DFT results

1. ordered ZrTe₀.₇₅Se₁.₂₅ (Pm): HSE calculated band gap 0.6 eV
2. AsH₃ (Ama2): rev-vdW-DF2 (remark: doubtful) lattice constant a 6.263 Å, lattice constant b 6.147 Å, lattice constant c 6.458 Å
3. Ba₂RuFeSe₆ (Fm3̄m): DFT-LDA density of states within about 0.2 eV of the Fermi level 1.274 states/eV per atom, spin polarisation near the Fermi level -17.55 %, largest spin moment on one atom 2.633 μB
4. Pb2SiS4 (Ama2): AM05 hole mass (harmonic mean over directions) 0.871 m_e
5. W₂CoPt (Pmmm), on the lattice of W2IrPt: r²SCAN calculated band gap 0.0 eV
6. SnBi₄S₇ (Cm), -4.5% uniaxial strain along [100]: WC mean electron effective mass 0.20 electron masses
7. SnSe (I4/mmm): DFT-LDA volume 26 Å³ per atom [experiment: SnSe (Fm-3m): volume 27.27 Å³/atom (diffraction)]
8. SrC2 (P-1), started as P-1 (form 1): GGA-PBEsol static dielectric constant 9
9. Sr10N4SeS3 (P1): GGA-PBEsol (remark: doubtful) mean electronic relative permittivity 6.044, long-wavelength refractive index (mean over directions) 2.458
10. AlGeTaO6 (P42nm): GGA-PBEsol formation energy -2.6 eV per atom
11. Ti₃NbRu₂ (P4/mmm), on the lattice of Ti3NbCo2: PET-OMat-S (machine-learned potential) shear modulus (Hill average) 87.09 GPa, Young's modulus (Hill average) 231.1 GPa, elastic constant C11 381.6 GPa, elastic constant C12 177.0 GPa, elastic constant C13 153.3 GPa, elastic constant C33 293.1 GPa
12. RhNi7 (Fm-3m): HSE formation energy -0.1 eV per atom
13. Nb₃C₄ (Immm), on the lattice of Nb3B4: HSE calculated band gap 0.0 eV
14. ordered Si₀.₅Ge₀.₅ (P6̄m2), +0.75% biaxial strain in the (10-10) plane: GGA-PBEsol calculated band gap 0.2 eV [experiment: Si0.5Ge0.5 (alloy, amorphous): optical gap 1.45 eV (film, hydrogenated a-Si,Ge:H, about 50 at.% Ge, glow discharge, Tauc plot)]
15. Pd2TeSeS2 (P1), P1 order with 44% unlike pairs: PET-MAD-S 1.6 (machine-learned potential) transverse speed of sound in a polycrystal 1.836 km/s, elastic Debye temperature 213.6 K
16. WMoIr2Co4 (Amm2), +0.5% biaxial strain in the (001) plane: GGA-PBEsol longest distance from Ir to its first shell of neighbours 2.712 Å, strain normal to the (001) plane -0.369 %
17. CCl₃F₃Si (C2/m), at 3 GPa: r²SCAN+D3(BJ) volume 17 Å³ per atom [experiment: CCl3F3Si (C2/m) at ambient pressure: volume 21.24 Å³/atom (diffraction)]
18. SrBi₂PbO₆ (R3), on the lattice of SrBi2TiO6: HSE06+BSE binding energy of the lowest direct exciton 0.648 eV, energy of the lowest bright exciton 2.586 eV, onset of strong absorption (10 per μm) 2.759 eV
19. ordered Ti₂Al₀.₅Ga₀.₅C (P6̄m2): rVV10 calculated band gap 0.0 eV
20. MnNi₅ (Cmmm): PBEsol+DMFT largest lasting moment of a d shell in the paramagnet 3.371 μB, largest instantaneous moment of a d shell 3.568 μB
21. Na₂SiMoN₄ (I4̄), on the lattice of Na2GeMoN4: r²SCAN bulk modulus 69 GPa
22. La₃Cu₃Bi₄ (I4̄3d): DFT-LDA calculated band gap 0.3 eV
23. SnFe₃ (Pm3̄m): SevenNet-0 (machine-learned potential) bulk modulus 155 GPa
24. Y2Pd3ZnSi4 (P-4m2), -2% biaxial strain in the (001) plane: GGA-PBEsol (remark: doubtful) energy relative to the unstrained cell 2.345 meV/atom
25. Sc₂FeSn₄Ge₂ (I4/mmm): HSE formation energy 0.0 eV per atom
26. BiZnPTe (R3̄m): HSE06+D3(BJ) (remark: doubtful: it includes the strain energy of another functional's geometry) formation energy -0.1 eV per atom
27. SnSiP2 (I-42d): r²SCAN volume 22 Å³ per atom
28. Li₃NbS₂Se₂ (Cmm2): r²SCANh calculated smallest direct gap 3.734 eV
29. ordered Hf₁.₅Ti₂.₅C₂SO (Pm), on the lattice of Hf3Zr5C4S2O2: GGA-PBEsol mean distance to the nearest neighbour 2.261 Å, mean distance from the Ti site to its first shell of neighbours 2.298 Å
30. Mo₃RuIrPt (Amm2), at 8 GPa: GGA-PBEsol density of states within about 0.4 eV of the Fermi level 0.754 states/eV per atom
31. EuFCl (P4/nmm), +2% uniaxial strain along [001], other dimensions held: PBEsol+SOC (remark: doubtful: the gap is so narrow that the bands may be inverted) mean electron effective mass 1.03 electron masses
32. ordered Hg₀.₇₅Zn₀.₂₅S₀.₅Te₀.₅ (P3m1), +1.2% biaxial strain in the (0001) plane: r²SCAN strain normal to the (0001) plane -0.848 %